Computed values

We ran r2SCAN+SOC on a substitutional mercury impurity at the aluminum site (HgAl) in cubic titanium trialuminide (1 in 24) and found that its N(E) within ~0.4 eV of E_F is 0.503 states/eV per atom.
When the (11-20) surface of Sc4InC2S in P-6m2, #187 (6.7 Å film) is calculated with HSE06, the vacuum work function is 3.11 eV.
When an isolated sheet of 1T-chromium ditelluride (2 layers) is calculated with LDA, the cleavage energy is 0.47 J m-2.
When the (001) surface of Co2Ni in I41/amd (20.7 Å film) is calculated with HSE06 (remark: doubtful: the run may have ended in a false, metastable or unconverged electronic or spin state), the magnetic moment is 1.56 μB/atom.
When neutral antisite palladium on the magnesium sublattice (PdMg) in ordered Mg0.5Zn0.5Pd in P4/mmm, #123 (32-atom cell, from the pure elements) is calculated with MACE-MPA-0 (machine-learned potential) (remark: doubtful: it relaxed to a cell whose proportions differ from the given one's by over 8%), the defect formation enthalpy ΔH_f is 0.84 eV.
We ran PET-OMat-S (machine-learned potential) on the (11-20) surface of Ni2Cu4Al in R3m, #160 (6.4 Å film) and found that its surface energy is 1.66 J m-2.
We ran r²SCAN on a (11-20) film of BaCdOS (about 8 Å thick (on the ordered crystal's own axes), with Sr for the outermost Ba) and found that its VBM depth below vacuum is 5.14 eV.
When IrIn2O6 in Pnnm is calculated with MACE-MPA-0 (machine-learned potential), the formation energy from the elements is -1.25 eV per atom.
We ran MGGAC on Ru2OsP12 in P1, #1 and found that its absorption edge at α = 10 μm⁻¹ is 2.419 eV, its reflectance at 589 nm is 38.11 %, its 589 nm refractive index is 4.224, its extinction coefficient at 589 nm is 0.102, its 193 nm refractive index is 2.490 and its extinction coefficient at 193 nm is 2.898.
We ran LDA on a neutral Au interstitial in PdAu3Al in C2/m (30-atom cell, from the pure elements) (remark: doubtful: it includes the strain energy of another functional's geometry) and found that its defect formation enthalpy ΔH_f is 1.76 eV.
We ran HSEsol on a neutral scandium-site vacancy (VSc) in ScTi2Ru3 in P4/mmm, #123 (54-atom cell) (remark: doubtful) and found that its N(E) within ~0.4 eV of E_F is 0.326 states/eV per atom.
We ran r²SCAN on a neutral carbon-site vacancy (VC) (site 3 of 7) in Ti2Nb3Ta2C7 in Cm, #8 (42-atom cell) and found that its N(E) within ~0.4 eV of E_F is 0.316 states/eV per atom.
We ran PBEsol on ordered Hf0.25Zr0.75C in R-3m, #166 and found that its N(E) within ~0.4 eV of E_F is 0.159 states/eV per atom.
When the (010) surface of CoSn4 in Ccce (5.7 Å film) is calculated with LDA, the vacuum work function is 4.21 eV.
When Cd2SnGeP3As in P1, #1 is calculated with PET-OMat-S+D3(BJ) (machine-learned potential), the G_Hill is 30.21 GPa, the VRH-averaged elastic modulus E is 78.18 GPa, the highest Gamma-point phonon wavenumber of the calculated cell is 361.8 1/cm, the ΔE_mix vs. C2 Cd2Ge2P3As and C2 Cd2Sn2P3As is 1.342 meV per atom, the Hill-averaged Poisson ratio is 0.294 and the polycrystalline longitudinal elastic wave velocity v_l is 4.567 km s⁻¹.
When the (010) surface of NaAlAsO4F in C2/c (8.5 Å film) is calculated with r²SCAN, the calculated smallest direct gap is 0.463 eV.
We ran optB88-vdW on a neutral Y-on-Nb antisite in Y2Nb2C3 in P-1 (35-atom cell, from the pure elements) (remark: doubtful: it includes the strain energy of another functional's geometry) and found that its defect formation enthalpy ΔH_f is 0.92 eV.
When TiMoAl2 in Imm2, #44 is calculated with r2SCAN+SOC, the N(E) within ~0.2 eV of E_F is 0.658 states/eV per atom and the Fermi velocity averaged over the Fermi surface is 2.772 10⁵ m/s.
When CuMo7N8 in Aem2, #39 (middle pair) is calculated with r²SCAN, the minimum Cu–Cu separation is 3.959 angstrom.
When a substitutional tin impurity at the aluminum site (SnAl) in Hf2Ni4ZnAl in P-3m1, #164 (1 in 4) is calculated with PBEsol, the lattice parameter a is 4.067 angstrom, the lattice parameter c is 7.890 angstrom, the average of the 6 shortest interatomic distances from the doping site is 2.511 angstrom and the relative variation of the volume per atom is 1.309 %.
When neutral antisite calcium on the palladium sublattice (CaPd) (site 3 of 3) in Ca6Pd5Ag in Cmmm, #65 (36-atom cell) is calculated with optB88-vdW, the N(E) within ~0.4 eV of E_F is 0.384 states/eV per atom.
We ran PBEsol on CsTbS2 in R-3m, #166 and found that its lattice parameter a is 4.057 angstrom, its lattice parameter c is 23.75 angstrom, its density is 5.240 g/cm³, its mean nearest-neighbour distance is 2.924 angstrom and its separation of the closest pair of atoms is 2.755 angstrom. Experiment gives it a = 4.102, c = 24.004 Å.
When a neutral palladium-site vacancy (VPd) (site 3 of 5) in ScPd14Au in P4/mmm, #123 (32-atom cell, from the pure elements) is calculated with SevenNet-0 (machine-learned potential), the defect formation enthalpy ΔH_f is 1.14 eV.
When the (110) surface of TiTa2Te4 in C2/m, #12 (10.4 Å film) is calculated with r²SCAN, the N(E) within ~0.2 eV of E_F is 0.283 states/eV per atom, the spin polarization ratio near the Fermi energy is 56.51 % and the maximum local spin moment is 1.251 Bohr magnetons.
We ran r²SCAN on a substitutional gallium impurity at the tin site (GaSn) in a sheet of ZrTi2Sn2Se10 (1 in 6) and found that its vacuum work function is 6.02 eV.
When the (110) surface of Ca3Pt4Ga2 in C2/m, #12 (7.8 Å film) is calculated with LDA (remark: doubtful), the N(E) within ~0.2 eV of E_F is 0.452 states/eV per atom.
When the (010) surface of CaIn2SnBi2 in Pmc21, #26 (10.7 Å film) is calculated with HSE06, the calculated band gap E_g is 0.00 eV.
We ran OFR2 on a substitutional lanthanum impurity at the scandium site (LaSc) (next to 8 Al) in Sc4AgAl3 in Pmmm, #47 (1 in 16) (remark: doubtful: it includes the strain energy of another functional's geometry) and found that its substitution energy E_sub is 0.76 eV.
We ran PBEsol on the (001) surface of SrAg2GeS4 in I222, #23 (7.6 Å film) and found that its surface energy is 0.33 J m-2.
We ran HSE06 on the (110) surface of VPt8 in I4/mmm, #139 (11.7 Å film) and found that its calculated band gap E_g is 0.00 eV.
When a (10-11) film of Y2C (about 9 Å thick, with Lu for the outermost Y) is calculated with r²SCAN, the vacuum work function is 3.01 eV.
When a substitutional germanium impurity at the carbon site (GeC) (next to 3 Mo and 3 Zr) in Zr2TiMoC4 in R3m, #160 (1 in 16) is calculated with r²SCAN (remark: doubtful: the cell, or its vacuum, may be too small for this result), the N(E) within ~0.4 eV of E_F is 0.206 states/eV per atom.